Within r²SCAN+U, MnAl2BO6 (P21) is found to have a formation energy of -2.83 eV/atom. RbCdBr3 (Pnma) was studied in r²SCAN+rVV10, where its formation energy equals -1.46 eV/atom. Experimentally, RbCdBr3 (Pnma) has a formation enthalpy of -727 kJ/mol, or -1.507 eV per atom (by solution calorimetry). Yb2OsRh3B4 (C2) (no spin) was studied in DFT (r2SCAN), where its density equals 10.29 g/cm³, its cohesive energy equals 6.01 eV/atom and its states at Fermi level equals 0.646 per eV per atom. VMo4GeB2 (I4/mcm) was studied in DFT (r2SCAN), where its net magnetic moment equals 0.00 μB/atom. Within DFT (r2SCAN), BaLuF5 (C2/c) is found to have a formation energy of -4.22 eV/atom. Within DFT (r2SCAN), Ba8Ni (P-6m2) is found to have a largest atomic moment of 0.10 μB, a magnetisation of 0.00 T and a size of the spin polarisation at Fermi level of 40 %. Within DFT (PBEsol), Rb2NaMoF6 (Fm-3m) is found to have a density of 4.22 g/cm³. In the lab, it shows a density of 4.13 g/cm³ (elpasolite, powder). NiI2 (Pnma) was studied in r²SCAN+rVV10, where its formation energy equals -0.30 eV/atom. Experiment gives NiI2 (R-3m) a formation enthalpy of -22.4 kcal/mol (298 K). K2O (I41/amd) was studied in hybrid DFT (HSE06), where its net magnetic moment equals 0.00 μB/atom. Within DFT (r2SCAN), Y4Th3O12 (P1) is found to have a formation energy of -3.95 eV/atom. Within DFT (PBE), DyPdIn (P-62m) (remark: 4f levels left out) is found to have a calculated band gap of 0.00 eV. Within hybrid DFT (HSE06), HgSi2O4Cl2 (P-1) is found to have a calculated band gap of 4.24 eV. NaYVO4 (P4/nmm) was studied in r²SCAN+U, where its formation energy equals -2.92 eV/atom. MgMnTi2O6 (R3) was studied in r²SCAN+U, where its density equals 4.25 g/cm³ and its energy above competing phases equals 3 meV/atom. Within DFT (r2SCAN), Ca2LuVO6 (P2_1/c) is found to have a density of 5.58 g/cm³, an energy above competing phases of 88 meV/atom and a cohesive energy of 6.23 eV/atom. NaLi2YSb2 (P-3m1) was studied in hybrid DFT (HSE06), where its calculated band gap equals 0.34 eV.